DFT results

DFT (r2SCAN) run on Nb5W [#65] finished: density ρ = 10.22 g/cc, ΔE vs. competing phases = 13 meV/atom, cohesive energy Ec = 6.69 eV per atom, DOS at the Fermi level = 1.16 per eV per atom
DFT (r2SCAN) run on Nd3Co13B2 [#191] (remark: 4f moments left out; the magnetic order is undecided) finished: site magnetic moment (max.) = 1.93 Bohr magnetons, saturation magnetisation μ_0M_s = 0.84 T, magnitude of the spin polarization at the Fermi level = 58 %, ferromagnetic stabilization energy relative to the lowest competing magnetic order = 3 meV per magnetic atom [measured: ordered moment 1.7 μB (for Nd, 295 K, 1a site, neutron diffraction), saturation moment per atom 1.156 μB (1.5 K, magnetisation)]
Boltzmann equation in the hybrid HSE06 run on CaV4O10 [Pmm2] (remark: without scattering by spins) finished: lattice thermal conductivity anisotropy κ_max/κ_min at 300 K (HSE06) = 4.08, HSE06 lattice thermal conductivity along the least conductive direction at 300 K = 1.53 W m⁻¹ K⁻¹, average lattice thermal conductivity at 300 K from the Boltzmann transport equation (HSE06) = 3.89 W m⁻¹ K⁻¹
DFT (r2SCAN) run on Ba5Bi2O2 [Ima2] finished: r2SCAN-calculated ε_inf = 7.54
Boltzmann equation in r2SCAN run on luzonite-type Ga0.75Al0.25As finished: fraction of the phonon thermal conductivity carried by interband tunneling at 300 K (r2SCAN BTE) = 0.74 %, ratio of κL in the most conductive direction to that in the least conductive at 300 K (Boltzmann transport, r²SCAN) = 1.00, lowest directional κL at 300 K (r2SCAN, phonon BTE) = 35.59 W m⁻¹ K⁻¹, mean relative phonon linewidth at 300 K (BTE, r2SCAN) = 0.36 %, r²SCAN-calculated mean κph at 300 K = 35.59 W m⁻¹ K⁻¹
DFT (r2SCAN) run on BaPd2In3 [Cmcm] finished: density ρ = 7.96 g/cc, ΔE vs. competing phases = 9 meV/atom, cohesive energy Ec = 3.55 eV per atom, DOS at the Fermi level = 0.50 per eV per atom
DFT (r2SCAN) run on Al5Sb3Te3 [#8] finished: shear modulus G = 25 GPa, Young's modulus (Y) = 62 GPa
DFT (r2SCAN) run on TiMnSn4 [#180] finished: shear modulus G = 34 GPa, Young's modulus (Y) = 88 GPa